| compound | space group | case | functional | remark | result | measured |
|---|---|---|---|---|---|---|
| SiO2 | Pna21 | (100) surface plane, 5.1 Å film | GGA-PBEsol | - | ionization potential 8.40 eV | SiO2 (amorphous): ionisation energy = 9.4 eV |
| SnGe2O6 | C2 | neutral interstitial Ge (Ge_i), 36-atom cell, from the pure elements | r²SCAN+rVV10 | - | formation energy 1.91 eV | - |
| HfTa2W3C6 | Pm | - | LDA | doubtful: it includes the strain energy of another functional's geometry | formation energy -0.33 eV per atom | - |
| CrO3 | Ama2 | neutral O vacancy (site 3 of 3), 32-atom cell | rVV10 | - | net spin moment of the cell 2 μB; largest spin moment on one atom 0.479 μB | - |
| Ba2BiSbO4Cl2 | Amm2 | - | GGA-PBEsol | - | mean distance from Bi to its 4 nearest neighbours 2.198 Å | - |
| Pt3TeSe5 | - | two-dimensional crystal | r²SCAN | doubtful | electron affinity 4.10 eV | - |
| MnZnPCl | R3m | two-dimensional crystal, 3 layers | PBE+D3(BJ) | not the ground state | largest spin moment on one atom 4.138 μB | - |
| MgCdTe2 | P3m1 | - | HSE06@PBE | - | calculated widest gap near the Fermi level 1.972 eV; calculated gap between filled and empty levels 1.972 eV | - |
| ScInN2 | P4/mmm | (110) surface plane, 9.1 Å film | GGA-PBEsol | - | mean distance to the nearest neighbour 2.213 Å; distance between the film's outermost nuclei 6.932 Å; shortest distance between two atoms 2.143 Å | - |
| Nb2CN | P4/mmm | (110) surface plane, 4.4 Å film | GGA-PBE | doubtful: it includes the strain energy of another functional's geometry | surface energy 1.26 J/m² | - |
| K3NaTe2O6 | P-3 | - | HSE | doubtful: it includes the strain energy of another functional's geometry | energy of mixing from K2TeO3 and Na2TeO3 in the P-3 structure 12.47 meV/atom | - |
| 2H-TaS2 | - | two-dimensional crystal, 2 layers | vdW-DF-cx | - | work function 6.12 eV | TaS2 (P63/mmc): work function = 5.6 eV |